tetragonal Nb5Ge3, +0.5% biaxial strain in the (100) plane
functional: r2SCAN+D3(BJ)-ATM
calculated VBM–CBM gap: 0.00 eV
measured: unstrained Nb5Ge3 (I4/mcm): band gap 0 eV (a metal, no gap)

rhombohedral Zr3W2C5 in R-3m, no. 166
functional: PET-OMAD-S (machine-learned potential)
formation energy per atom: -0.53 eV per atom

cinnabar-type mercury oxide, +1.5% biaxial strain in the (10-10) plane, other dimensions held
functional: r2SCAN+D3(BJ)
remark: doubtful
hole effective mass mh* harmonically averaged over directions: 1.658 m₀

monoclinic Ni2FeTe4 in C2/m, no. 12
functional: rMS-RPBEl
DOS near EF (about ±0.2 eV): 0.708 states/eV per atom
spin polarization ratio near the Fermi energy: -14.31 %
largest on-site spin moment: 0.901 μ_B

monoclinic Rh8RuOs in P2/m, no. 10, -3% biaxial strain in the (100) plane
functional: PET-OMAD-S (machine-learned potential)
mean atomic volume: 12.9 A^3/atom

orthorhombic Co2VY2 in Immm, no. 71, on the lattice of Y2TaCo2
functional: BEEF-vdW
DOS near EF (about ±0.2 eV): 1.256 states/eV per atom

rhombohedral Ga3Ra2BaSi3H3 in R3, no. 146, on the lattice of BaRa2Al3Si3H3
functional: DFT (r2SCAN)
calculated direct band gap: 1.048 eV

Rb2HfClBr5 in I4mm
functional: rSCAN
calculated direct band gap: 3.651 eV

D019 Ir3W in P6_3/mmc, no. 194, -1.6% biaxial strain in the (11-20) plane
functional: MACE-MPA-0 (machine-learned potential)
mean atomic volume: 14.4 A^3/atom
measured: unstrained Ir3W (P63/mmc): volume 14.35 Å³/atom (diffraction)

La5BiSe4 in I4/m
functional: SG4
formation energy per atom: -1.80 eV per atom

delafossite CuGaO2 in R-3m, +2.25% shear strain between [1-100] and [0001]
functional: DFT-PBEsol
remark: doubtful
hole effective mass mh* harmonically averaged over directions: 1.633 m₀

RuB in P-6m2, at 6 GPa
functional: hybrid DFT (HSE06)
DOS near EF (about ±0.2 eV): 0.183 states/eV per atom
average band velocity magnitude at EF: 9.693 10⁵ m/s